First-principles data

ordered CdS<sub>0.6</sub>Se<sub>0.4</sub> (space group R3m), ε_[0001] = -0.75%, uniaxial | PBE+D4 | cell volume per atom: 27 A^3/atom
ordered NiGe<sub>0.5</sub>Si<sub>0.5</sub> (space group Pmn2<sub>1</sub>), under biaxial strain of +1% in the (010) plane | PET-OMat-S (machine-learned potential) | cell volume per atom: 13 A^3/atom
Pt<sub>2</sub>WTaTe<sub>8</sub> (space group P2/m) | AM05 | cell volume per atom: 27 A^3/atom
B2 ruthenium aluminide | LDA | cell volume per atom: 13 A^3/atom; vs measured: volume 13.39 Å³/atom (diffraction)